{"compound": "calcium chloride", "system": "(111)-cut slab, ca. 8 Å thick, outermost chlorine exchanged for fluorine", "method": "HSE06@PBE", "ionisation energy [eV]": 7.71}
{"compound": "W2SeTe3", "system": "2D sheet", "method": "PBEsol", "remark": "doubtful", "ionisation energy [eV]": 4.50}
{"compound": "Bi2Sb4Se3Te6", "space_group": "C2/m", "system": "2D sheet, layer number N = 1", "method": "PBE+D3(BJ)", "ionisation energy [eV]": 5.07}
{"compound": "wurtzite zinc oxide(10-10)", "space_group": "P63mc", "system": "5.6 Å slab", "experimental value": "ionisation energy 7.82 eV ((10-10) face)", "method": "LDA", "ionisation energy [eV]": 6.32}
{"compound": "ZrP2", "space_group": "Pnma", "system": "(010) surface, 5.3 Å film", "method": "PBE", "ionisation energy [eV]": 4.19}
{"compound": "In2SeS", "space_group": "R3m", "system": "sheet, 4 layers", "method": "r2SCAN+D4", "remark": "doubtful", "ionisation energy [eV]": 6.11}
{"compound": "Al2PAs(010)", "space_group": "Cm", "system": "7.9 Å slab", "method": "PBEsol", "ionisation energy [eV]": 5.57}
{"compound": "YLuCl6", "space_group": "C2", "system": "2D sheet, layer number N = 1", "method": "PBE+D3(BJ)", "ionisation energy [eV]": 8.30}
{"compound": "diamond cubic silicon(001)", "space_group": "Fd-3m", "system": "H-passivated thin film, t = 21.8 Å", "method": "LDA", "ionisation energy [eV]": 4.91}
{"compound": "HfZrS2Se2", "space_group": "Cm", "system": "2D sheet, layer number N = 1", "method": "r2SCAN+D3(BJ)", "remark": "doubtful", "ionisation energy [eV]": 6.20}
{"compound": "Nb2W3S5Se5", "space_group": "Cm", "system": "2D sheet, layer number N = 1", "method": "optB88-vdW", "remark": "doubtful", "ionisation energy [eV]": 5.74}
{"compound": "antimony selenide", "space_group": "Pnma", "system": "2D sheet, layer number N = 1", "experimental value": "Sb2Se3 (orthorhombic, Pbnm setting, Pnma): ionisation energy 5.13 eV ((100) face, XPS valence band edge and secondary electron cut-off)", "method": "PBE+D3(BJ)", "ionisation energy [eV]": 5.17}
{"compound": "BaLiTeF(100)", "space_group": "P4/nmm", "system": "8.9 Å slab", "method": "PBE", "ionisation energy [eV]": 3.85}
{"compound": "alpha-germanium selenide", "system": "2D sheet, layer number N = 1", "experimental value": "GeSe (orthorhombic layered, Pnma): ionisation energy 5.48 eV (XPS)", "method": "LDA", "ionisation energy [eV]": 4.76}
{"compound": "Pb2SSe", "system": "2D sheet", "method": "rSCAN", "remark": "doubtful", "ionisation energy [eV]": 4.43}
{"compound": "silver copper sulfide(010)", "space_group": "Cmcm", "system": "10.3 Å slab", "method": "LAK", "ionisation energy [eV]": 4.92}
{"compound": "SiSn(11-20)", "space_group": "P3m1", "system": "H-passivated thin film, t = 4.2 Å", "method": "r2SCAN", "ionisation energy [eV]": 5.13}
{"compound": "Ga3As2P(100)", "space_group": "I-4m2", "system": "8.0 Å slab", "method": "r2SCAN+rVV10", "ionisation energy [eV]": 5.30}
{"compound": "2H-WS2", "space_group": "P63/mmc", "system": "sheet, 3 layers", "experimental value": "WS2 (R3m): ionisation energy 5.74 eV (film, 1 layer)", "method": "HSE06@PBE", "ionisation energy [eV]": 5.42}
{"compound": "Al2NP(11-20)", "space_group": "P3m1", "system": "3.5 Å slab", "method": "r2SCAN", "ionisation energy [eV]": 5.97}
{"compound": "BP", "space_group": "P63/mmc", "system": "sheet, 2 layers", "method": "HSEsol", "ionisation energy [eV]": 5.52}
{"compound": "CaInAlO4", "space_group": "R3m", "system": "(11-20) surface, 8.5 Å film", "method": "PBEsol", "ionisation energy [eV]": 4.96}
{"compound": "GaAl3As4(11-20)", "space_group": "R3m", "system": "6.0 Å slab", "method": "PBE+D3", "ionisation energy [eV]": 5.13}
{"compound": "Be3ZnO4(010)", "space_group": "Amm2", "system": "6.8 Å slab", "method": "PBE+D3", "ionisation energy [eV]": 4.31}
{"compound": "Hg4ZnSe5(11-20)", "space_group": "R3m", "system": "8.5 Å slab", "method": "RPBE", "ionisation energy [eV]": 5.18}
{"compound": "Ge2BiSbTe5(010)", "space_group": "Cm", "system": "12.1 Å slab", "method": "PBE", "ionisation energy [eV]": 4.62}
{"compound": "Hg2SSe", "space_group": "P3m1", "system": "(11-20) surface, 8.5 Å film", "method": "PBEsol", "ionisation energy [eV]": 5.60}
{"compound": "hawleyite (cadmium sulfide)", "system": "(110) surface, 10.5 Å slab", "experimental value": "CdS (phase not stated): ionisation energy 6.7 eV (single crystal, (110) face, 1x1 surface)", "method": "PBE", "ionisation energy [eV]": 5.96}
{"compound": "α-cristobalite silica(001)", "space_group": "P41212", "system": "5.3 Å slab", "experimental value": "SiO2 (amorphous): ionisation energy 9.4 eV", "method": "LDA", "ionisation energy [eV]": 8.22}
{"compound": "WMoSe3Te", "space_group": "Pmn21", "system": "2D sheet, layer number N = 1", "method": "optB88-vdW", "remark": "doubtful", "ionisation energy [eV]": 5.45}
{"compound": "wurtzite AlN", "space_group": "P63mc", "system": "(11-20) surface, 9.4 Å film", "experimental value": "AlN (P63mc): ionisation energy 9.5 eV (air-exposed epitaxial film, unchanged after sputter and anneal, synchrotron ARUPS)", "method": "PBE", "ionisation energy [eV]": 5.83}
{"compound": "MoS2", "system": "neutral Mo vacancy in a sheet, 36-atom cell", "method": "HSE06", "ionisation energy [eV]": 6.19}